crystal & space group & case & theory & result & measured \\
\hline
Cu$_2$MnGeSe$_4$ & I$\bar{4}$2m & - & GGA-PBEsol & a-axis lattice constant 5.610 Å; unit-cell parameter c 10.98 Å & - \\
CdMn$_2$Br$_6$ & C2/m & - & r2SCAN+rVV10 & a-axis lattice constant 16.86 Å; unit-cell edge length b 3.890 Å; unit-cell parameter c 7.737 Å; calculated density 4.705 g/cm^3; mean NN distance 2.700 Å; cell angle beta (conventional cell) 102.5 degrees & - \\
MnFePt2Ni2 & P1 & - & GGA-PBEsol & a-axis lattice constant 2.661 Å; unit-cell edge length b 4.413 Å; unit-cell parameter c 6.344 Å & - \\
titanium monoxide & Pm & N at the O position (site 1 of 9), 1 in 18 & r²SCAN & a-axis lattice constant 7.658 Å; unit-cell edge length b 2.855 Å; unit-cell parameter c 8.702 Å; average nearest-neighbor distance at the 5-coordinate dopant site 2.031 Å; relative variation of the volume per atom 0.043 % & - \\
LiSr$_3$Ru$_2$O$_9$ & P$\bar{3}$ & Ba at the Sr position (site 1 of 2), 1 in 9 & r²SCAN & a-axis lattice constant 5.541 Å; unit-cell parameter c 6.782 Å; relative variation of the volume per atom 0.967 % & - \\
Ca$_3$GeN$_3$ & R$\bar{3}$ & C at the N position, 1 in 12 & r²SCAN & a-axis lattice constant 9.226 Å; unit-cell parameter c 9.256 Å; avg. dopant–NN distance 1.908 Å; relative variation of the volume per atom 0.884 % & - \\
BaPdP & - & (11-20) film, about 8 Å thick (on the ordered crystal's own axes) & GGA-PBEsol & a-axis lattice constant 7.203 Å; unit-cell edge length b 9.414 Å; mean NN distance 2.624 Å; vertical height h between the lowest and highest atoms 6.452 Å & - \\
MgCdSn$_2$As$_4$ & I$\bar{4}$ & Au at the Cd position, 1 in 8 & r²SCAN & a-axis lattice constant 6.108 Å; unit-cell parameter c 11.96 Å; average nearest-neighbor distance at the 4-coordinate dopant site 2.548 Å; relative variation of the volume per atom -0.380 % & - \\
Mg$_3$ZnAl & C2/m & - & r²SCAN & a-axis lattice constant 10.43 Å; unit-cell edge length b 4.535 Å; unit-cell parameter c 8.440 Å; calculated density 2.757 g/cm^3; mean NN distance 2.743 Å; cell angle beta (conventional cell) 93.83 degrees & - \\
Hg$_4$SSe$_3$ & Pmn2$_1$ & Cl at the Se position (site 1 of 2), 1 in 12 & r²SCAN & a-axis lattice constant 8.757 Å; unit-cell edge length b 7.568 Å; unit-cell parameter c 7.002 Å; average nearest-neighbor distance at the 4-coordinate dopant site 2.944 Å; relative variation of the volume per atom 1.137 % & - \\
ZnBF$_5$ & C2/c & Cd at the Zn position, 1 in 4 & HSE & a-axis lattice constant 7.272 Å; unit-cell edge length b 8.185 Å; unit-cell parameter c 7.317 Å; average nearest-neighbor distance at the 2-coordinate dopant site 2.090 Å; relative variation of the volume per atom 4.754 % & - \\
Y$_3$AlN & Pm$\bar{3}$m & - & r²SCAN & a-axis lattice constant 4.769 Å & - \\
NbWTe4 (niobium tungsten telluride) & P-3m1 & Ta(W) center, 1-in-6 replacement & r2SCAN+rVV10 & a-axis lattice constant 3.624 Å; unit-cell parameter c 28.06 Å; average nearest-neighbor distance at the 6-coordinate dopant site 2.777 Å; relative variation of the volume per atom 0.340 % & - \\
TiV5Sn2 & P-4m2 & Ta substituting for Ti, 1 in 4 & r²SCAN & a-axis lattice constant 5.016 Å; unit-cell parameter c 4.931 Å; average nearest-neighbor distance at the 2-coordinate dopant site 2.480 Å; relative variation of the volume per atom 0.332 % & - \\
ilmenite-type lithium niobate & - & - & r²SCAN & a-axis lattice constant 5.210 Å; unit-cell parameter c 14.22 Å & a = 5.212, c = 14.356 Å (powder, Powder X-ray Rietveld refinement) \\
MoCo$_3$Al$_2$ & P4/mmm & - & r²SCAN & a-axis lattice constant 2.736 Å; unit-cell parameter c 9.371 Å; calculated density 7.736 g/cm^3; mean NN distance 2.456 Å; average bond length from Mo to its 12 closest atoms 2.657 Å & - \\